ordered Ge0.375Si0.625C (P3m1); rev-vdW-DF2; mean atomic volume: 11.8 Å³/atom
columbium carbide (P-6m2), -0.8% uniaxial strain parallel to [0001]; BEEF-vdW; mean atomic volume: 11.6 Å³/atom; vs lab value: unstrained NbC (Fm-3m): volume 11.16 Å³/atom (diffraction)
intermetallic CoAl8 (I4/mmm); PET-OMat-S (machine-learned potential); mean atomic volume: 15.2 Å³/atom
COTe (R3m), -1% uniaxial strain parallel to [11-20]; rVV10; mean atomic volume: 26.1 Å³/atom
Sr2MgTe3 (P-3m1), P-3m1 order with 17% unlike pairs; GGA-PBEsol; mean atomic volume: 32.5 Å³/atom
ordered PtGe0.5Sn0.5 (Pmma); r²SCAN; mean atomic volume: 18.9 Å³/atom
intermetallic Ta4Nb7 (P-1), (001) biaxial strain, ε = -1%; PET-MAD-S 1.6 (machine-learned potential); mean atomic volume: 18.1 Å³/atom
Cu3SF8 (C222); GGA-PBEsol; mean atomic volume: 13.6 Å³/atom
Ga6AlN3As4 (Imm2); GGA-PBEsol; mean atomic volume: 17.2 Å³/atom
intermetallic Mn2Fe3Ni2 (I4mm), (110) biaxial strain, ε = -3%; MACE-MPA-0 (machine-learned potential); mean atomic volume: 10.9 Å³/atom
cesium rubidium silver phosphide (CsRbAgP) (P21/m); HSE; mean atomic volume: 33.8 Å³/atom
Rb2MoOCl5 (I4mm), (110) biaxial strain, ε = -1%; SevenNet-l3i5 (machine-learned potential); mean atomic volume: 29.2 Å³/atom